Compound & Space group & Method & Calculated Eg (ACBN0) [eV] & experimental value \\
\hline
Tl2Si2O7 & C2/m & PBEsol with ACBN0's U's & 3.43 & - \\
WTeO6 & R-3 & PBEsol with ACBN0's U's & 3.47 & - \\
LiVO3 (lithium vanadium oxide) & P21/c & PBEsol with ACBN0's U's & 3.77 & LiVO3 (C2/c): band gap 3.1 eV (powder, 295 K, diffuse reflectance) \\